compound  space group  case  method  remark  result  measured
GaAl3N3As  P3m1  -2.4% biaxial strain in the (0001) plane  N12  doubtful  elastic strain energy 4.980 meV/atom  -
In2O3  P63/mmc, hexagonal  P = 4 GPa  r2SCAN  without LO-TO splitting  highest phonon wavenumber at q = 0 (without LO–TO splitting) 636 1/cm  In2O3 (cubic bixbyite, Ia-3) at ambient pressure: highest zone-centre phonon = 628 cm⁻¹ (powder, 300 K, Raman scattering)
wurtzite AlP  -  -  PET-OMat-S (machine-learned potential)  -  average lattice thermal conductivity at room temperature 80.27 W m-1 K-1; lattice thermal conductivity perpendicular to the c axis at room temperature 82.05 W m-1 K-1; lattice contribution to the c-axis thermal conductivity at room temperature 76.72 W m-1 K-1; average lattice thermal conductivity of the isotopically pure crystal at room temperature 80.27 W m-1 K-1  AlP (F-43m): thermal conductivity = 0.9 W/(cm K) (300 K); AlP (sphalerite, F-43m): thermal conductivity = 92 W/(m K) (300 K); AlP (zincblende, F-43m): thermal conductivity = 0.9 W/(cm K)
GaAlSb2  R3m  -  r2SCAN  -  formation energy from the elements -0.24 eV atom⁻¹  -
PtN2O2  R-3m, rhombohedral  +1.5% equibiaxial strain in (0001)  r²SCAN+D3(BJ)  without LO-TO splitting  highest phonon wavenumber at q = 0 (without LO–TO splitting) 2500 1/cm  -
Ag2GaBO4  I-4  -  HISS  -  atomic volume 11.1 A^3/atom  -
Y6AlSn  P4/mmm  -  PET-OMAD-S (machine-learned potential)  -  bulk modulus K 50 GPa  -
AlInHg2I4  P1, triclinic  +0.75% equibiaxial strain in (001)  N12-SX  -  calculated band gap 2.10 eV  -